We ran PET-MAD-S 1.6+D3(BJ) (machine-learned potential) on the (010) facet of SrLaAgSTe2 (Cmcm) (film 7.2 angstroms in thickness) and found that its surface energy is 0.68 J/m².
We ran HSE06 hybrid DFT on the (110) facet of Ag2CuIn4 (C2/m) (film 4.1 angstroms in thickness) and found that its computed band gap is 0.00 eV.
When Bi2WO6 (Aea2) is calculated with optB88-vdW, the computed band gap is 1.97 eV.
When Sr6AsP2At3 (C2/m) is calculated with DFT (PBEsol), the computed band gap is 1.49 eV.
When a neutral Cu-site vacancy in a sheet of CuF3 (periodic cell with 32 atoms) is calculated with HSE06 hybrid DFT, the computed widest gap near the Fermi level is 2.557 eV.
We ran r2SCAN meta-GGA on RhSbSe (P213) and found that its lattice constant a is 6.224 Å. Experimentally, it has a = 6.176 Å (pyrite type, 298 K, ordered).
When the (10-10) facet of Sc4PdCu2Ga (R-3m) (film 6.6 angstroms in thickness) is calculated with r²SCAN+rVV10, the surface energy is 1.71 J/m².
When Zn substituting for Cu in BaCu2Al3 (Cmcm) (1 out of 8) is calculated with MACE-MPA-0 (machine-learned potential), the substitution energy is 0.33 eV.
When AgHg2AlS4 (Ama2) is calculated with DFT-LDA (remark: doubtful: it includes the strain energy of another functional's geometry), the formation energy is -0.53 eV per atom.
When CsSrBiBr6 (P312) is calculated with HISS, the computed smallest direct gap is 4.826 eV.
When Ba2SnTeS6 (Pmn21) is calculated with PET-OMat-S (machine-learned potential), the formation energy is -0.95 eV per atom.
When the (100) facet of Ca3Pd2Au7 (C2/m) (film 9.0 angstroms in thickness) is calculated with r2SCAN meta-GGA, the mean distance to the nearest neighbour is 2.803 Å, the distance between the film's outermost nuclei is 7.391 Å and the shortest distance between two atoms is 2.628 Å.
We ran GAM on InBiTe2 (Cm) and found that its volume is 41.1 Å³ per atom.
We ran HSE06 hybrid DFT on a neutral Ti-site vacancy (site 3 of 3) in HfTi3VN5 (Cm) (periodic cell with 30 atoms) and found that its spin polarisation near the Fermi level is -31.07 % and its largest spin moment on one atom is 1.720 μB.
When Mg substituting for Na in NaLi2LaBi2 (C2/m) (1 in 4) is calculated with r2SCAN meta-GGA, the lattice constant a is 8.312 Å, the lattice constant b is 4.806 Å, the lattice constant c is 7.697 Å, the mean distance from the doped site to its 14 nearest neighbours is 3.273 Å and the change in volume per atom is -1.511 %.
When neutral Te on the Cd site (site 4 of 4) in Cd4Zn4S7Te (Pm) (32-atom supercell, elemental reference states) is calculated with DFT (PBEsol), the formation energy is 2.90 eV.
When Cu2ZnGeSe4 (C2) is calculated with HSE06 hybrid DFT, the computed band gap is 1.05 eV. When Cu2ZnGeSe4 (I-4) is measured, the band gap is 1.38 eV (powder, diffuse reflectance).
We ran PBEsol+DMFT on HfTiTe4 (Imma) and found that its largest lasting moment of a d shell in the paramagnet is 0.107 μB, its largest instantaneous moment of a d shell is 1.509 μB and its mass enhancement of the quasiparticles is 1.107.
We ran DFT (PBEsol) on Co3Ni5 (P2/m) and found that its density of states within about 0.4 eV of the Fermi level is 1.172 states/eV per atom, its spin polarisation near the Fermi level is -65.73 % and its largest spin moment on one atom is 1.716 μB.
We ran r²SCAN+D3(BJ) on GaS2 (P-1) and found that its hole mass (harmonic mean over directions) is 2.337 m_e.
We ran PBEsol+DMFT on Gd substituting for Nb in NbO (Pm-3m) (1 in 12) and found that its largest lasting moment of a d shell in the paramagnet is 0.123 μB and its largest instantaneous moment of a d shell is 1.581 μB.
We ran PET-MAD-S 1.6 (machine-learned potential) on GaAl2B2P2N3 (Cm) and found that its highest zone-centre vibration of the computed cell is 909.5 cm⁻¹.
We ran DFT (PBEsol) on the (001) facet of Ba2P (Fd-3m) (film 9.8 angstroms in thickness) and found that its work function is 2.30 eV.
We ran r2SCAN meta-GGA on Ti substituting for Sc in Sc2In2AlN5 (R-3m) (1 out of 8) (remark: doubtful: the moment doesn't fit the electron count, so bands are partly filled on this k-mesh) and found that its net spin moment of the cell is 0.687 μB and its largest spin moment on one atom is 0.414 μB.